We ran HSEsol on orthorhombic ordered Si0.1Ge0.9 [Imm2] (remark: doubtful: the step to a band edge, which was taken from another method's bands, may not hold here) and found that its calculated smallest direct gap is 0.966 eV.
When orthorhombic BaPbZr2O6 [Pmm2] (-2% biaxial strain in the (001) plane) is calculated with MACE-MPA-0 (machine-learned potential), the energy relative to the unstrained cell is 9.020 meV/atom and the mean in-plane stress, positive in tension is -4.484 GPa.
We ran DFT (PBEsol) on InFeO3 [R-3] and found that its hole mass (harmonic mean over directions) is 1.782 m_e and its largest spin moment on one atom is 3.952 μB.
When hexagonal EuVSi3 [P63/mmc] is calculated with PBE+U, the lattice constant a is 6.051 Å and the lattice constant c is 5.622 Å.
When rhombohedral LaBiAl2O6 [R32] is calculated with DFT (PBE), the hole mass (harmonic mean over directions) is 1.874 m_e.
When monoclinic Sn3Sb5 [Cm] (on the lattice of Bi3Sb5) is calculated with DFT (PBE), the density of states within about 0.2 eV of the Fermi level is 0.398 states/eV per atom.
When orthorhombic GeSi2O6 [C222] (+1% uniaxial strain along [100], other dimensions held) is calculated with GLLB-SC (remark: doubtful), the hole mass (harmonic mean over directions) is 3.566 m_e.
We ran LAK on trigonal HfZrTiN3 [P3m1] and found that its density of states within about 0.2 eV of the Fermi level is 0.343 states/eV per atom.
When Ta3Al5 [Pmmm] is calculated with LAK, the density of states within about 0.2 eV of the Fermi level is 0.423 states/eV per atom.
We ran r²SCAN+D3(BJ) on orthorhombic TaW3S8 [Pmm2] and found that its density of states within about 0.4 eV of the Fermi level is 0.229 states/eV per atom.
We ran DFT (PBEsol) on Fe2AlO4 spinel [Fd-3m] (+1.5% biaxial strain in the (111) plane) and found that its volume is 10 Å³/atom.
When monoclinic vanadium dichloride [C2/m] (+2.25% biaxial strain in the (001) plane) is calculated with PBE+rVV10L, the largest spin moment on one atom is 2.494 μB.
When rhombohedral ordered CdI1.5Cl0.5 [R-3m] is calculated with vdW-DF-cx, the calculated band gap is 1.9 eV.
When HfCo4Al8 [I4/mmm] is calculated with MACE-MPA-0 (machine-learned potential), the lowest optical phonon at the zone centre (negative if imaginary) is 75.10 cm⁻¹.
We ran DFT (PBE) on orthorhombic ordered Mg0.5Cd0.5Se [Aem2] (remark: doubtful: it includes the strain energy of another functional's geometry) and found that its energy relative to the I-42d order is -1.238 meV/atom.
We ran DFT (PBE) on corundum-type titanium sesquioxide (-1% biaxial strain in the (10-10) plane) and found that its calculated band gap is 0.0 eV. As measured, unstrained Ti2O3 (α, R-3c) has a band gap of 0.1 eV (approximate value).
When cubic iron monosilicide [Fm-3m] is calculated with DFT-LDA (remark: not the ground state), the net moment is 0.5 μB/atom. In the lab, FeSi (phase not stated) shows a saturation moment per atom of 0.1 μB (5 K, disordered alloy, per Fe atom, magnetisation measurements).
We ran DFT (PBE) on hexagonal TiMoN2 [P-6] (+1% uniaxial strain along [11-20]) and found that its calculated band gap is 0.0 eV.
When Hf2S3Se [P3m1] (+3.38% shear strain between [0001] and [11-20]) is calculated with PBE+D3(BJ), the hole mass (harmonic mean over directions) is 0.304 m_e, the energy relative to the unstrained cell is 0.678 meV/atom and the shear stress is 0.269 GPa.
We ran DFT (PBE) on orthorhombic CdZnSnO4 [Pmma] (-1.6% biaxial strain in the (001) plane) and found that its lattice constant a is 6.168 Å, its lattice constant b is 3.254 Å, its lattice constant c is 9.243 Å, its density is 6.455 g/cm³, its mean distance to the nearest neighbour is 2.054 Å and its shortest distance from Sn to its first shell of neighbours is 2.003 Å.
We ran DFT-LDA on trigonal ordered MoS1.5Se0.5 [P-3m1] (+2% biaxial strain in the (0001) plane) and found that its volume is 18 Å³/atom.
We ran PBE0@PBE on tetragonal ordered In0.5Al0.5P [P-4m2] (-0.5% uniaxial strain along [001]) and found that its calculated band gap is 2.9 eV. In experiments on In0.5Al0.5P (zincblende random alloy, F-43m), the smallest direct gap is 2.6 eV (film, low-temperature optical absorption).
We ran DFT (PBE) on tetragonal HfZrTa2O8 [P-4m2] and found that its volume is 11 Å³/atom.
When HfTiO4 [Pc] (-0.5% biaxial strain in the (010) plane) is calculated with DFT (PBEsol), the lattice constant a is 4.816 Å, the lattice constant b is 5.295 Å, the lattice constant c is 4.952 Å, the density is 7.668 g/cm³, the mean distance to the nearest neighbour is 1.913 Å and the shortest distance from Ti to its first shell of neighbours is 1.830 Å. As measured, unstrained HfTiO4 (Pbcn) has a density of 7.21 g/cm³.